- CeAg2Cd [Fm-3m]: PBEsol E_form -0.13 eV/atom
- TaWB [Cmcm]: r2SCAN+SOC density of states within about 0.2 eV of the Fermi energy 0.252 states/eV per atom
- Ba3CaSe4 [P4/mmm]: PBEsol mean atomic volume 33.0 Å^3/atom
- 3R-WS2 [R3m], +4.5% shear strain between [1-100] and [11-20]: PET-OMat-S+D3(BJ) (machine-learned potential) E_strained − E_unstrained 10.47 meV atom⁻¹, stress in shear 4.247 GPa
- TiAuZn2 [F-43m]: LDA mean atomic volume 14.6 Å^3/atom
- MgLiH3 [R3c]: PBEsol mean atomic volume 9.2 Å^3/atom
- Ti2ZrN3 [P4/nmm]: mBEEF E_form -1.78 eV/atom
- InPd [P213]: PBEsol room-temperature resistivity 12.4 μΩ cm
- wurtzite-kesterite ZnAg2SiS4: PBEsol static dielectric constant 9.2
- ordered Sr0.25Ca0.75Ge [Cm]: r²SCAN lattice parameter a 9.241 Å, lattice constant b 8.110 Å, lattice parameter c 5.955 Å, D_calc 4.024 g/cm³, average nearest-neighbor distance 2.862 Å, lattice parameter β (conventional cell) 112.8 degrees
- IrLi [P-6m2]: PBEsol mean atomic volume 13.1 Å^3/atom [experimental value: volume 13.36 Å³/atom (diffraction)]
- CrWB2 [Amm2]: r2SCAN+SOC density of states within about 0.2 eV of the Fermi energy 0.504 states/eV per atom
- SnZrCu [P63mc]: PBEsol stiffness matrix element C33 164.2 GPa, stiffness matrix element C44 80.56 GPa, Drude ħω_p (rms average over x, y and z) 2.747 eV, ab-plane unscreened plasma frequency 1.774 eV, c-axis Drude plasma frequency 4.044 eV, direction-averaged resistivity scaling figure of merit (ρ0λ) 24.05 10⁻¹⁶ Ω m²
- Ag2Y3Lu [P4/mmm]: AM05 E_form -0.19 eV/atom
- InGeS3 [P-31m]: rVV10 stiffness matrix element C13 11.32 GPa, stiffness matrix element C33 36.47 GPa, stiffness matrix element C44 6.44 GPa, Poisson's ratio νH in the Hill approximation 0.289
- Ga3NiRu2Zr3 [P-62m]: PET-OMat-S (machine-learned potential) lowest Γ-point phonon frequency excluding acoustic modes (imaginary reported as negative) 97.17 cm^-1
- Pt7Co [Fm-3m]: HSE06 theoretical VBM–CBM gap 0.00 eV
- Pd3CuAu2In6 [R-3]: LDA density of states within about 0.4 eV of the Fermi energy 0.393 states/eV per atom, mixing enthalpy with respect to P-3m1 PdAuIn2 and P-3m1 PdCuIn2 9.142 meV atom⁻¹
- Zn3AuPd2 [P4/mmm]: PBEsol mean atomic volume 14.3 Å^3/atom
- Ag2PbCl4 [C2/m]: PET-MAD-S 1.6 (machine-learned potential) K0 24 GPa
- CuMnAs [P4/nmm], -2% biaxial strain in the (001) plane: r²SCAN (remark: not the ground state; doubtful: it relaxed to a cell whose proportions differ from the given one's by over 8%) magnetic moment per atom 1.44 μ_B/atom
- RbNa2AgO2 [Pnnm]: r2SCAN0 theoretical VBM–CBM gap 4.08 eV
- GaY2Si2 [P4/mbm]: r2SCAN+SOC mean atomic volume 20.6 Å^3/atom
- Al5P3As2 [C2]: HSE06 theoretical VBM–CBM gap 2.19 eV